First-principles data

Calculations on ulexite (NaCaB5O6(OH)6·5H2O) with BLYP yield a C33 of 53.9 GPa, a C44 of 14.1 GPa and a C66 of 11.2 GPa.

With B3LYP, we obtain for rock-salt LaTe (Fm-3m) a C33 of 127 GPa, a C44 of 8.2 GPa and a C66 of 8.2 GPa.

With RPBE, we obtain for scheelite LuLF a C33 of 134 GPa, a C44 of 33.5 GPa and a C66 of 23.9 GPa.

Calculations on β-sulfate of potash with HSEsol yield a C33 of 55.7 GPa, a C44 of 9.5 GPa and a C66 of 19.3 GPa.

With revPBE+D3, we obtain for orthorhombic perovskite NaOsO3 a C33 of 252 GPa, a C44 of 67.9 GPa and a C66 of 73.5 GPa.

Calculations on pyrite-type PtSb2 (Pa-3) with PBEsol yield a C33 of 238 GPa, a C44 of 50.3 GPa and a C66 of 50.3 GPa. As measured, PtSb2 (Pa-3) has a C44 of 59 GPa (pyrite, single crystal, 298 K, ultrasonic pulse-echo).

Calculations on zinc-blende indium monoantimonide (F-43m) with LAK yield a C33 of 56.6 GPa, a C44 of 29.0 GPa and a C66 of 29.0 GPa. In the lab, InSb (F-43m) shows a C44 of 30.2 GPa (ZnS type, single crystal, adiabatic).

Calculations on hcp zinc metal (P6_3/mmc) with OFR2 yield a C33 of 61.6 GPa, a C44 of 36.2 GPa and a C66 of 77.9 GPa. Measurements on it find a C33 of 61 GPa (hcp, single crystal, 298 K), a C44 of 38.3 GPa (single crystal, 298 K, adiabatic) and a C66 of 63.6 GPa (single crystal, 295 K, ultrasonic pulse).

With vdW-DF2, we obtain for monoclinic NaCrSi2O6 (C2/c) a C33 of 272 GPa, a C44 of 67.8 GPa and a C66 of 89.2 GPa.

With rev-vdW-DF2, we obtain for rhombohedral calcium subnitride (R-3m) a C33 of 57.9 GPa, a C44 of 4.0 GPa and a C66 of 37.9 GPa.

With optB86b-vdW, we obtain for hcp cobalt metal (P6_3/mmc) a C33 of 441 GPa, a C44 of 105 GPa and a C66 of 105 GPa. Experiment gives Co (P63/mmc) a C33 of 358.1 GPa (hcp, single crystal, 298 K), a C44 of 75.5 GPa (hcp, single crystal, 298 K) and a C66 of 71 GPa (hexagonal, single crystal).

With HSEsol, we obtain for hexagonal V2GeC (P6_3/mmc) a C33 of 363 GPa, a C44 of 203 GPa and a C66 of 94.4 GPa.